chromium silicon telluride (CrSiTe₃), neutral chromium antisite on the silicon site (CrSi) in a sheet, supercell of 30 atoms by DFT-PBE (remark: doubtful) => E_vac − E_VBM 5.1 eV
trigonal CaCd₂P₂ (P3̄m1, no. 164), (112̄0) facet, 6.5 Å thick by DFT-PBE => E_vac − E_VBM 4.5 eV
sodium chloride (NaCl), (001) facet, 5.6 Å thick by SCAN => E_vac − E_VBM 7.2 eV [expt.: NaCl (Fm-3m): ionisation energy = 8.54 eV (photoelectric threshold)]
cesium hexaiodostannate double perovskite, (111) facet, 20.0 Å thick by PBE+D3(BJ) => E_vac − E_VBM 5.6 eV [expt.: Cs2SnI6 (Fm-3m): ionisation energy = 5.94 eV (powder, 300 K, UPS)]
tetragonal lithium thiophosphate (Li₃PS₄) (I4̄2m, no. 121), (100) facet, 13.9 Å thick by DFT-PBEsol => E_vac − E_VBM 5.7 eV
trigonal Ga₂AlAsSb₂ (P3m1, no. 156), (112̄0) facet, 4.2 Å thick by hybrid DFT (HSE06) => E_vac − E_VBM 5.5 eV
tetragonal zirconium dioxide (ZrO₂) (P4₂/nmc, no. 137), (100) facet, 3.6 Å thick by DFT-PBEsol => E_vac − E_VBM 6.3 eV
MgF2, (100) film, about 9 Å thick, with Cl for the outermost F by DFT-PBEsol => E_vac − E_VBM 7.3 eV
monoclinic Ga₂AlP₂As (Cm, no. 8), (010) facet, 7.8 Å thick by DFT-PBEsol => E_vac − E_VBM 5.4 eV
rhombohedral lanthanum oxyfluoride, (112̄0) facet, 8.0 Å thick by WC => E_vac − E_VBM 4.6 eV
1T-tin diselenide, ultrathin sheet, 3-layer by hybrid DFT (HSE06) => E_vac − E_VBM 6.4 eV
γ-gallium selenide, ultrathin sheet, 3-layer by r2SCAN+D3(BJ) => E_vac − E_VBM 5.6 eV [expt.: GaSe (phase not stated): ionisation energy = 5.4 eV]
trigonal Hf₃SeS₅ (P31m, no. 157), ultrathin sheet, 2-layer by hybrid DFT (HSE06) => E_vac − E_VBM 6.7 eV
monoclinic BiSb₃S₃Te₃ (Cm, no. 8), ultrathin sheet, 2-layer by DFT (LDA) (remark: doubtful) => E_vac − E_VBM 5.9 eV
orthorhombic Sn₃ZnO₄ (Pmm2, no. 25), ultrathin sheet, 1-layer by r2SCAN+D3(BJ) (remark: doubtful) => E_vac − E_VBM 5.1 eV
orthorhombic perovskite calcium manganite, (100) facet, 5.4 Å thick by DFT-PBE (remark: not the ground state) => E_vac − E_VBM 5.2 eV
HfZrP2I2, sheet by DFT-PBE => E_vac − E_VBM 5.5 eV
trigonal copper iodide (CuI) (P3m1, no. 156), ultrathin sheet, 3-layer by DFT (r2SCAN) => E_vac − E_VBM 4.9 eV [expt.: CuI (F-43m): ionisation energy = 6 eV (photoemission threshold)]
SnPtSe4 (C2/m), sheet, 2 layers by DFT (LDA) => E_vac − E_VBM 5.6 eV
monoclinic arsenic selenide (As₂Se₃) (C2/m, no. 12), ultrathin sheet, 2-layer by PBE0@PBE => E_vac − E_VBM 5.8 eV
BiSbSe2Te (R3m), sheet, 2 layers by PBE+D3(BJ) => E_vac − E_VBM 5.3 eV
tetragonal BiSi₂TaO₈ (I4̄m2, no. 119), (100) facet, 10.3 Å thick by TPSS => E_vac − E_VBM 6.6 eV
hexagonal MoSSe (P6₃mc, no. 186), ultrathin sheet, 1-layer by optB88-vdW (remark: doubtful) => E_vac − E_VBM 5.5 eV
6H-cadmium iodide (P3̄m1, no. 164), ultrathin sheet, 4-layer by PBE+D3(BJ) => E_vac − E_VBM 6.2 eV